Computed values

Cr2Co3 (I4/mmm) was studied in SevenNet-l3i5 (machine-learned potential), where its formation energy equals -0.03 eV/atom.

Mn2Co3Si (P-3m1) was studied in r2SCAN meta-GGA, where its formation energy equals -0.40 eV/atom.

Within BLYP+D3, GeGaBiSe (No. 156) (remark: doubtful: it relaxed to a cell whose proportions differ from the given one's by over 8%) is found to have a formation energy of -0.29 eV/atom.

SrLaScO<sub>4</sub> (No. 107) was studied in DFT (PBEsol), where its formation energy equals -3.34 eV/atom.

Within DFT (PBEsol), V4Fe5Ge (P4/mmm) is found to have a formation energy of -0.20 eV/atom.

MgSn3N (Pm-3m) was studied in HSE06 hybrid DFT (remark: doubtful: it includes the strain energy of another functional's geometry), where its formation energy equals 0.56 eV/atom.

Within DFT (PBEsol), PdAuIn<sub>4</sub> (No. 123) is found to have a formation energy of -0.33 eV/atom.

Y3TaO7 (Cmcm) was studied in r2SCAN-L (remark: doubtful: it includes the strain energy of another functional's geometry), where its formation energy equals -3.63 eV/atom.

Sc<sub>4</sub>RhAg<sub>3</sub> (No. 123) was studied in rev-vdW-DF2 (remark: doubtful: it includes the strain energy of another functional's geometry), where its formation energy equals -0.47 eV/atom.

In the lab, KTaO3 (Pm-3m) shows a formation enthalpy of -1408 kJ/mol (perovskite, powder, calorimetry). Within RPA@r2SCAN, cubic KTaO<sub>3</sub> (started as P4mm) is found to have a formation energy of -2.88 eV/atom.

Sc<sub>3</sub>SnO (No. 221) was studied in SCAN, where its formation energy equals -1.65 eV/atom.

Cd<sub>3</sub>Cu<sub>2</sub>O<sub>5</sub> (No. 71) was studied in r2SCAN meta-GGA, where its formation energy equals -0.95 eV/atom.

Within LAK, Heusler TiRu2Al (Fm-3m) is found to have a formation energy of -0.87 eV/atom.

Cd<sub>4</sub>SSe<sub>2</sub>Te (No. 123) was studied in HSE06 hybrid DFT (remark: doubtful: it includes the strain energy of another functional's geometry), where its formation energy equals -0.53 eV/atom.

Within r2SCAN+SOC, ZrW<sub>2</sub>C<sub>2</sub> (No. 71) is found to have a formation energy of -0.34 eV/atom.

Pd<sub>3</sub>Ni<sub>2</sub>GeSi<sub>4</sub> (No. 38) was studied in SevenNet-0 (machine-learned potential) (remark: doubtful: it relaxed to a cell whose proportions differ from the given one's by over 8%), where its formation energy equals -0.41 eV/atom.

Within DFT (PBEsol), Sc<sub>2</sub>RuAu (No. 221) is found to have a formation energy of -0.73 eV/atom.

CaMgZn<sub>2</sub>Se<sub>4</sub> (No. 1) was studied in HSE06 hybrid DFT, where its formation energy equals -1.20 eV/atom.

Within r2SCAN+D3(BJ), MgPd<sub>2</sub>Ag (No. 123) is found to have a formation energy of -0.45 eV/atom.

SnCd3STe3 (P3m1) was studied in SevenNet-l3i5 (machine-learned potential), where its formation energy equals -0.41 eV/atom.

Within SevenNet-0 (machine-learned potential), GaAlO<sub>3</sub> (No. 63) is found to have a formation energy of -2.18 eV/atom.

Within MACE-MPA-0 (machine-learned potential), MoNi<sub>9</sub>Sb<sub>2</sub> (No. 123) is found to have a formation energy of -0.08 eV/atom.

Within HSE06 hybrid DFT, BaHfV2O8 (P-3m1) is found to have a formation energy of -3.04 eV/atom.

Within HSE06 hybrid DFT, InNbPt<sub>2</sub> (No. 123) (remark: doubtful: it includes the strain energy of another functional's geometry) is found to have a formation energy of -0.64 eV/atom.

MgHg3S4 (P-43m) was studied in MACE-MPA-0 (machine-learned potential), where its formation energy equals -0.45 eV/atom.

Within RPA@PBEsol, Co<sub>3</sub>Pd<sub>2</sub>Ge<sub>3</sub> (No. 156) (remark: doubtful: it includes the strain energy of another functional's geometry) is found to have a formation energy of 0.01 eV/atom.

Within rev-vdW-DF2, Hf<sub>3</sub>SSe<sub>3</sub>Te<sub>2</sub> (No. 8) is found to have a formation energy of -1.23 eV/atom.

Cd3AlGa2Bi3Te3 (Cc) was studied in MS0 (remark: doubtful: it includes the strain energy of another functional's geometry), where its formation energy equals -0.20 eV/atom.

Within DFT (PBEsol), FeCuSe<sub>3</sub> (No. 148) is found to have a formation energy of -0.19 eV/atom.

VIr (Pm-3m) was studied in PET-OMat-S (machine-learned potential), where its formation energy equals -0.23 eV/atom.

Within HSE06 hybrid DFT, Rb<sub>2</sub>KHg<sub>3</sub>Bi<sub>2</sub> (No. 166) (remark: doubtful: it includes the strain energy of another functional's geometry) is found to have a formation energy of -0.13 eV/atom.

Within MACE-MPA-0 (machine-learned potential), Ti<sub>2</sub>Ta<sub>2</sub>Cr<sub>2</sub>C<sub>3</sub> (No. 12) is found to have a formation energy of -0.43 eV/atom.